When Al1 Ga2 In3 N6 (space group P3m1) is calculated with PET-OMat-S (machine-learned potential) (remark: without LO-TO splitting), the highest phonon wavenumber at q = 0 (without LO–TO splitting) is 724 cm^-1.

When zinc-blende CdSe (space group F-43m) (+3% uniaxial strain along [001]) is calculated with PBE (remark: without LO-TO splitting), the highest phonon wavenumber at q = 0 (without LO–TO splitting) is 157 cm^-1. When unstrained CdSe (zincblende, F-43m) is measured, the zone-centre TO phonon is 169 cm⁻¹ (300 K).

When ZrGeO4 (space group Cmmm) is calculated with rigid-ion Morse (force field) (remark: without LO-TO splitting), the highest phonon wavenumber at q = 0 (without LO–TO splitting) is 956 cm^-1. When ZrGeO4 (I41/a) is measured, the highest zone-centre phonon is 802 cm⁻¹ (powder, Raman spectroscopy).

When Al3 Ga1 N4 (space group P3m1) (under uniaxial strain of -0.8% in the [0001] direction) is calculated with PBEsol (remark: without LO-TO splitting), the highest phonon wavenumber at q = 0 (without LO–TO splitting) is 811 cm^-1.

When rock-salt lanthanum phosphide (space group Fm-3m) is calculated with PBEsol (remark: without LO-TO splitting), the highest phonon wavenumber at q = 0 (without LO–TO splitting) is 169 cm^-1.

When Cd1 Mg1 Se2 (space group R3m) (at the lattice parameters of MgZnSe$_{2}$) is calculated with RPBE (remark: without LO-TO splitting), the highest phonon wavenumber at q = 0 (without LO–TO splitting) is 304 cm^-1.

We ran PET-MAD-S 1.6 (machine-learned potential) on rock-salt indium nitride (remark: without LO-TO splitting) and found that its highest phonon wavenumber at q = 0 (without LO–TO splitting) is 285 cm^-1. When InN (F-43m) is measured, the highest zone-centre phonon is 457 cm⁻¹ (film, Raman scattering).

When Al3 N1 P2 (space group P3m1) is calculated with r2SCAN (remark: without LO-TO splitting), the highest phonon wavenumber at q = 0 (without LO–TO splitting) is 691 cm^-1.